Computed values

| compound | symmetry | case | functional | volume [Å³ per atom] | measured |
|---|---|---|---|---|---|
| CuCeCaO<sub>4</sub> | Aem2 | - | MACE-MPA-0 (machine-learned potential) | 13.0 | - |
| GaB<sub>3</sub>N<sub>3</sub>P | Pmm2 | 4 GPa | rev-vdW-DF2 | 10.7 | - |
| As2OTe2 | P4/nmm | - | PBE+D3(BJ) | 21.9 | - |
| wurtzite indium nitride | - | -2% biaxial strain parallel to (10-10) | MS2 | 15.2 | unstrained InN (P63mc): volume = 15.39 Å³/atom (diffraction) |
| scandium monotelluride | P6<sub>3</sub>/mmc | +3% strain applied along the [11-20] axis | DFT (PBEsol) | 24.6 | unstrained ScTe (P63/mmc): volume = 24.71 Å³/atom (293 K, diffraction) |
| InAg<sub>2</sub>Au | P3m1 | - | r2SCAN meta-GGA | 18.8 | - |
| Al<sub>3</sub>PtPd<sub>3</sub>Ge | R3 | -0.8% biaxial strain parallel to (0001) | PET-OMAD-S (machine-learned potential) | 14.3 | - |
| Ge<sub>5</sub>C<sub>3</sub> | Pm | - | DFT (PBEsol) | 14.2 | - |
| InRe<sub>6</sub>GeC<sub>2</sub> | P4/mmm | - | DFT (PBE) | 13.9 | - |
| ordered TlGaS<sub>0.25</sub>Se<sub>1.75</sub> | Pm | +1% biaxial strain parallel to (001) | r2SCAN+rVV10 | 27.4 | - |
| In2O3 | P3121 | - | MACE-MPA-0 (machine-learned potential) | 12.7 | In2O3 (R-3c): volume = 12.61 Å³/atom (diffraction) |
| Ti<sub>4</sub>CN<sub>3</sub> | Cmmm | - | DFT (PBEsol) | 9.4 | - |
| cubic barium fluoride | - | - | PET-OMat-S (machine-learned potential) | 20.7 | volume = 19.86 Å³/atom (diffraction) |
| ordered Ta<sub>0.5</sub>Nb<sub>0.5</sub>Ru | P4/mmm | -1.6% biaxial strain parallel to (001) | DFT (PBEsol) | 15.4 | - |
| FeLiAs<sub>2</sub>O<sub>7</sub> | C2 | - | DFT (PBE) | 12.2 | - |
| HfZrMoN3 | P3m1 | - | DFT (PBEsol) | 11.0 | - |
| ordered WS<sub>1.5</sub>Se<sub>0.5</sub> | P-6m2 | P-6m2 site ordering, fraction of unlike pairs = 15% | PBE+D3(BJ) | 18.0 | - |
| WSiC2 | P3m1 | - | optB86b-vdW | 11.6 | - |
| Zr3P2S3 | P-62m | -0.5% uniaxial strain along [0001] | PET-OMAD-S (machine-learned potential) | 19.1 | - |
| Hf<sub>3</sub>Sr<sub>2</sub>BaO<sub>9</sub> | P4/mmm | - | DFT (PBEsol) | 13.9 | - |
| ScBiAu<sub>2</sub>O<sub>4</sub> | P-3m1 | -1.5% biaxial strain parallel to (0001) | SevenNet-l3i5 (machine-learned potential) | 16.1 | - |
| GaIn<sub>2</sub>SbAs<sub>2</sub> | P3m1 | - | PET-OMAD-S (machine-learned potential) | 28.5 | - |
| VTi<sub>3</sub>Si<sub>8</sub> | Amm2 | -2.4% biaxial strain parallel to (001) | PET-OMat-S (machine-learned potential) | 13.6 | - |
| Pb<sub>2</sub>SO<sub>5</sub> | C2/m | - | SevenNet-l3i5 (machine-learned potential) | 16.5 | volume = 15.61 Å³/atom (diffraction) |